Calculated properties

HSE03 predicts that PbS3V (Cmc21) has a calculated band gap of 1.24 eV.

HSE06 gives ε-Cu3Sn (Pmmn) a calculated band gap of 0.00 eV. In experiments on Cu3Sn (Cmcm), the band gap is 0 eV (metallic, no gap).

OFR2 predicts that CoIr2Si3Ti3 (P3m1) (with the lattice vectors of Ti3CoNi2Si3) has a calculated band gap of 0.00 eV.

HSE06 predicts that Br2ClCs3 (P-3m1) has a calculated band gap of 5.54 eV.

HSEsol predicts that B3Ca5FO9 (Cm) has a calculated band gap of 5.85 eV.

r2SCAN+rVV10 predicts that BrIrS (Pmmn) has a calculated band gap of 0.28 eV.

LDA predicts that CdTe2Zn (Pna21) (uniaxial [001] strain of -3.6%, laterally clamped) has a calculated band gap of 0.86 eV.

HSE06 gives MnPd8 (I4/mmm) a calculated band gap of 0.00 eV.

HSE06 gives ZrTiSSe3 (Pm) (+1.5% uniaxial strain along [001], other dimensions held) a calculated band gap of 0.54 eV.

TPSS predicts that NbTiZn4 (F-43m) has a calculated band gap of 0.00 eV.

AM05 gives stannite Cu2SiTe4Zn (under biaxial strain of +3% in the (110) plane) a calculated band gap of 0.00 eV. As measured, unstrained Cu2SiTe4Zn (tetragonal, I-42m) has a band gap of 1.47 eV.

HSE06 gives CdMgSe2 (I-42d) (with the lattice vectors of MgHgSe2) a calculated band gap of 2.49 eV.

r²SCAN predicts that CoCuPt4Ru2 (P4/mmm) (under biaxial strain of -1.5% in the (001) plane) has a calculated band gap of 0.00 eV.

r²SCAN gives C18H12 (C2/c) a calculated band gap of 2.54 eV. Experiment gives C18H12 (C2/c) an optical gap of 3.3 eV (20 K, transmission EELS).

PBEsol predicts that Ba2P2O7 (C2/m) has a calculated band gap of 4.81 eV.

HSE06 gives CdMnSi (P4/nmm) (remark: not the ground state) a calculated band gap of 0.00 eV.